Calculated properties

Formula; Symmetry; Theory; Remark; Result; experimental value
Er2Sn2O7 pyrochlore; -; HSE06; 4f levels left out; calculated direct band gap 4.57 eV; -
rhombohedral LaAlO3; R-3c, No. 167; HSE06; -; "calculated direct band gap 5.52 eV; volumetric mass density 6.55 g/cm3; decomposition energy (negative if stable) -44 meV per atom"; band gap = 5.5 eV (rhombohedral perovskite, single crystal, 300 K, VUV optical absorption), density = 6.532 g/cm³ (perovskite, from unit-cell volume)
ZrPtSn; F-43m; HSE06; -; "calculated direct band gap 2.15 eV; calculated band gap with SOC 1.18 eV"; -
KLuMnWO6; P21; r2SCAN+U; -; "calculated direct band gap 2.82 eV; calculated band gap with SOC 2.61 eV"; -
Pb2Bi2Te5; P-3m1, No. 164; HSE06; -; calculated direct band gap 1.00 eV; -
Cs2MgBr4; I4/mmm; HSE06; -; calculated direct band gap 5.13 eV; -
Pb5Te4Se; I4/mmm, No. 139; HSE06; -; calculated direct band gap 0.86 eV; -
schafarzikite-type MgSb2O4; -; HSE06; -; calculated direct band gap 3.42 eV; -